With GGA-PBEsol, we obtain for orthorhombic InS a lattice constant a of 4.367 Å, a lattice constant b of 10.66 Å, a lattice constant c of 3.942 Å, a density of 5.317 g/cm³ and a mean distance to the nearest neighbour of 2.514 Å. Measurements on InS (Pnnm) find a = 4.451, b = 10.65, c = 3.946 Å (orthorhombic, single crystal, 275 K, single-crystal X-ray diffraction, on the paper's own axes) and a density of 5.18 g/cm³.
With r²SCAN, we obtain for a sheet of Hf2ZrS2Se4 (+0.75% uniaxial strain in its plane, at right angles to a shortest lattice vector) a lattice constant a of 6.474 Å, a lattice constant b of 11.32 Å, a mean distance to the nearest neighbour of 2.608 Å, a height between the outermost atoms of 3.144 Å, a shortest distance from S to its first shell of neighbours of 2.543 Å and a longest distance from S to its first shell of neighbours of 2.573 Å.